Task: estimate the r²SCAN result for orthorhombic rubidium in #70.
Answer: volume 97.3 Å^3/atom
Experimentally, Rb (Im-3m) has a volume of 87.10 Å³/atom (5 K, diffraction).

Task: estimate the PBEsol result for monoclinic PbCdSn2Se4 in #10 (+1.5% uniaxial strain parallel to [100]).
Answer: volume 26.0 Å^3/atom

Task: estimate the r²SCAN result for tetragonal Ti6Nb4CoPd in #139 (under biaxial strain of +1% in the (110) plane).
Answer: volume 16.4 Å^3/atom

Task: estimate the r²SCAN result for trigonal TiTa2Nb3N6 in #156.
Answer: volume 10.6 Å^3/atom

Q: What does HSE06 give for HgZn4Te5 in R3m (+1.5% uniaxial strain along [1-100])?
A: The volume is 30.4 Å^3/atom.

Q: What does PBEsol give for tetragonal CrAu8 in #139?
A: The volume is 16.8 Å^3/atom.

Q: What does r²SCAN give for cubic NaKTe in #216?
A: The volume is 39.3 Å^3/atom.
In experiments on NaKTe (Pnma), the volume is 33.78 Å³/atom (diffraction).

Task: estimate the r²SCAN+SOC result for AgTlGeH6 in P312.
Answer: volume 12.6 Å^3/atom

Q: What does HSE06+D3(BJ) give for rhombohedral AlZn3GaSe6 in #160?
A: The volume is 21.9 Å^3/atom.

Task: estimate the rMS-RPBEl result for YCr2GeSi in I4mm (remark: not the ground state; doubtful).
Answer: volume 16.6 Å^3/atom

Task: estimate the PET-MAD-S 1.6 (machine-learned potential) result for cubic NaRa2O6I in #225.
Answer: volume 15.3 Å^3/atom

Q: What does MACE-MPA-0 (machine-learned potential) give for Ba2LaTaO6 in R-3 (+1.6% uniaxial strain along [1-100])?
A: The volume is 16.7 Å^3/atom.